Calculated properties

BaSr₃Se₃Te (Pmmm, #47) | GGA-PBEsol | mean atomic volume 33 A^3/atom
MgGa2GeO6 (C2/c) | r2SCAN+D3(BJ) | mean atomic volume 12 A^3/atom
BaMnAs2O8 (C2/m), (100) surface, 12.1 Å film | GGA-PBEsol (remark: not the ground state) | highest spin moment of any atom 2.396 μB
NaBaAgSnSe4 (I-4), (100) surface, 11.1 Å film | GGA-PBEsol | CBM depth below vacuum 4.2 eV
3R delafossite YCuO₂ | r2SCAN meta-GGA | calculated smallest direct gap 2.979 eV
Li₃ClI₂(100) (Imm2, #44), 8.6 Å thick layer | HSE06 hybrid DFT | average nearest-neighbor distance ⟨d_NN⟩ 2.445 Å | slab thickness d between the centres of the outermost atoms 6.985 Å | minimum atomic pair distance r_min 2.262 Å
ScAlGe(100) (Cmcm, #63), 3.9 Å thick layer | mBEEF | electron work function 3.9 eV
PbBi₃Fe₃TiO₁₂ (P1, #1), V_Bi⁰ defect (site 2 of 3), supercell of 40 atoms | GGA-PBEsol (remark: not the ground state) | total spin magnetic moment of the cell 27 μB | highest spin moment of any atom 3.581 μB
AgCuZn₂(100) (I-4m2, #119), 9.3 Å thick layer | GGA-PBEsol | calculated VBM–CBM gap 0.0 eV
PdAsS(001) (P2₁3, #198), 11.8 Å thick layer | r2SCAN meta-GGA | surface formation energy 0.5 J m-2
Nb2W2Mo (Fmm2), (110) surface, 6.5 Å film | GGA-PBEsol | N(E) within ~0.2 eV of E_F 1.034 states/eV per atom
MgZrPd₂(110) (Fm-3m, #225), 9.2 Å thick layer | r2SCAN meta-GGA (remark: doubtful) | N(E) within ~0.2 eV of E_F 0.647 states/eV per atom
CeAl (Cmcm, #63) | r2SCAN meta-GGA | N(E) within ~0.2 eV of E_F 1.438 states/eV per atom | spin polarisation near the Fermi level 66.07 % | highest spin moment of any atom 0.847 μB; vs experimental value: ordered moment = 1.72 μB (for Ce, by neutron scattering, on a polycrystal)
TaW₅Au₂ (P-4m2, #115) | HSE12 | calculated VBM–CBM gap 0.0 eV
ScAg₁₁O₁₈ (P1, #1) | r2SCAN0 | calculated widest band gap in the vicinity of the Fermi level 2.539 eV | calculated ε(lowest unoccupied) − ε(highest occupied) 2.539 eV
Mg₂Zn₃S₅ (I-4m2, #119) | rVV10 (remark: doubtful: it includes the strain energy of another functional's geometry) | ΔE_f -1.2 eV/atom
ilmenite-type calcium tin oxide(10-11), 18.2 Å thick layer | GGA-PBEsol | surface formation energy 1.4 J m-2
BaTi₂Nb₂O₆ (Cmmm, #65), N_O defect (6-fold site), 1 out of 18 | HSE06 hybrid DFT | calculated ε(lowest unoccupied) − ε(highest occupied) 0.000 eV
Sr₃Hf₂O₇ (Ccce, #68), P_O defect (site 2 of 3), 1 out of 14 | r2SCAN meta-GGA (remark: doubtful) | energy of substitution 6.3 eV
ScZr₆N₈ (Fm-3m, #225), V_N⁰ defect (5-fold site), supercell of 30 atoms | r2SCAN meta-GGA | N(E) within ~0.4 eV of E_F 0.189 states/eV per atom
Sn3P2Se6 (P-3) | r2SCAN meta-GGA | second-order elastic constant C44 18.65 GPa | VRH Poisson's ratio 0.355 | polycrystalline longitudinal elastic wave velocity v_l 3.183 km/s | shear sound speed (polycrystalline) 1.508 km/s | Θ_D (elastic) 167.2 K
BaCaCuAl (R3m, #160), Ca_Ba⁰ defect, supercell of 28 atoms | GGA-PBEsol | N(E) within ~0.4 eV of E_F 0.907 states/eV per atom
CaMgF₄ (C2/c, #15), V_Ca⁰ defect, supercell of 24 atoms | HSE12s | calculated widest band gap in the vicinity of the Fermi level 5.983 eV | calculated ε(lowest unoccupied) − ε(highest occupied) 0.051 eV | total spin magnetic moment of the cell 2 μB | highest spin moment of any atom 0.503 μB
chromium monogermanide(10-10) (P6/mmm, #191), 10.0 Å thick layer | GGA-PBEsol | surface formation energy 2.0 J m-2
TiTaAl₄ (Cmcm, #63) | SCAN+rVV10 | calculated VBM–CBM gap 0.0 eV
PdAu3Cu2In3 (P-62m), (10-10) surface, 6.6 Å film | HSE06 hybrid DFT | calculated VBM–CBM gap 0.0 eV
LaYIrGa, (010) film, about 10 Å thick (on the ordered crystal's own axes), with Sn for the outermost Ga | HISS+SOC | N(E) within ~0.2 eV of E_F 0.498 states/eV per atom
CaCu₈As₄ (I4/m, #87) | GGA-PBEsol | bulk elastic modulus 89 GPa
Cs₂LaBiSe₄ (P2/m, #10), Zn_Bi defect, 1 out of 4 | r2SCAN+rVV10 | total spin magnetic moment of the cell 0.996 μB | highest spin moment of any atom 0.208 μB
Cd₃Zn₄O₇ (R3m, #160), V_Zn⁰ defect (site 3 of 4), supercell of 42 atoms | HSEsol | total spin magnetic moment of the cell 2 μB | highest spin moment of any atom 0.623 μB
Pt₂Sn₃ (P6₃/mmc, #194), Rh_Pt defect, doped with 25% rhodium | r2SCAN meta-GGA | a 4.320 Å | c 13.15 Å | ⟨d⟩ from the doped site to its 8 NNs 2.746 Å | relative variation of the volume per atom -1.617 %
Hf2Ag7Au (Amm2) | r2SCAN+SOC (remark: doubtful: it includes the strain energy of another functional's geometry) | formation energy referenced to the I4/mmm phases of HfAu₄ and HfAg₄ 15.74 meV atom⁻¹